Computed values

r2SCAN+D3(BJ) predicts that ReSSe in P-3m1 ((0001) in-plane biaxial strain of +3%) has a volume per atom of 19.3 Å3/atom.

DFT-PBEsol gives Hf₂LaNaO₆ in Amm2 (initial symmetry: Cm (No. 8)) (remark: doubtful: it includes the strain energy of another functional's geometry) an E − E(Amm2) of 0.03 meV atom⁻¹.

Stillinger-Weber (force field) gives zinc-blende CdS a volume per atom of 24.8 Å3/atom. Measurements on it find a volume of 24.81 Å³/atom (diffraction).

DFT-PBEsol predicts that NiPt₂CoSi₄ in Pm (-2% axial strain in the [001] direction) has a DOS within ~0.2 eV of E_F of 0.257 states/eV per atom, an energy relative to the unstrained structure of 3.587 meV atom⁻¹ and a uniaxial stress σ (positive in tension) of -4.218 GPa.

DFT-r2SCAN gives Si₂CGe in R3m a DOS within ~0.2 eV of E_F of 0.179 states/eV per atom.

HSE06@PBE gives Au₈O₃S in P-42m ((001) in-plane biaxial strain of -0.8%) a calculated band gap of 1.42 eV.

DFT-PBE gives B2 CoAl in Pm-3m (-1% biaxial strain in the (001) plane) a volumetric mass density of 6.222 g/cm³, an average nearest-neighbour interatomic distance of 2.461 Å, a minimum distance from Co to its nearest neighbors of 2.461 Å, a distance from cobalt to the furthest atom in its first coordination sphere of 2.461 Å and a strain perpendicular to the (001) plane of 0.954 %. Measurements on unstrained CoAl (B2, Pm-3m) find a density of 6.14 g/cm³ (from lattice parameters).

PET-OMAD-S (machine-learned potential) gives Al₆Re in Cmcm (+0.8% axial strain in the [100] direction) an energy relative to the unstrained structure of 0.573 meV atom⁻¹ and a uniaxial stress σ (positive in tension) of 1.422 GPa.

DFT-PBEsol gives SnMnNP in P3m1 (-1% axial strain in the [1-100] direction) a total magnetic moment per atom of 0.47 μ_B/atom.

DFT-PBEsol predicts that K2SeBr6 in Fm-3m (+0.75% biaxial strain in the (001) plane) has a conduction-band effective mass of 0.31 m_0.

DFT-PBEsol predicts that ordered Ge₀.₃Si₀.₇ in R3m (biaxially strained by +2% in the (0001) plane, cell otherwise fixed) has an average nearest-neighbour interatomic distance of 2.389 Å, a minimum distance from Ge to its nearest neighbors of 2.414 Å and a distance from germanium to the furthest atom in its first coordination sphere of 2.467 Å.

LAK predicts that LaPd2Ge2 in I4/mmm has a DOS within ~0.2 eV of E_F of 0.493 states/eV per atom.